Calculated properties

r²SCANh run on half-Heusler titanium cobalt antimonide finished: total magnetic moment per atom = 0.00 μB/atom
LDA run on C14 ScFe2 (P63/mmc) finished: μ_spin(Sc) = 0.17 Bohr magnetons, μ_spin(Fe) = 1.14 Bohr magnetons
r²SCAN+D4 run on AuGa2 (Fm-3m) finished: V/N = 18.6 Å³/atom; vs lab value: volume 18.57 Å³/atom (diffraction)
optB86b-vdW run on matlockite-type strontium fluorochloride (P4/nmm) finished: polycrystalline shear modulus G = 27.5 GPa, tensile modulus (isotropic) = 70.7 GPa, Poisson coefficient ν in the isotropic approximation = 0.284, C11 = 93.1 GPa, C12 = 29.9 GPa, C13 = 41.9 GPa; vs lab value: C11 93.8 GPa (ultrasonic and Brillouin scattering), C12 29.6 GPa (ultrasonic and Brillouin scattering)
vdW-DF2 run on AsCu4KS4 (P21) (remark: it relaxed far from the starting structure) finished: computed min. direct gap = 1.28 eV
r²SCAN+D4 run on YGa (Cmcm) finished: heat of formation = -0.76 eV/atom; vs lab value: formation enthalpy -140 kJ/mol (powder, high-temperature direct synthesis calorimetry)
HSEsol run on EuK2Se5Si (P21/c) finished: V/N = 27.9 Å³/atom; vs lab value: volume 28.44 Å³/atom (171 K, diffraction)
vdW-DF3-opt2 run on graphite (C) (P63/mmc) finished: V/N = 8.7 Å³/atom; vs lab value: volume 8.82 Å³/atom (diffraction)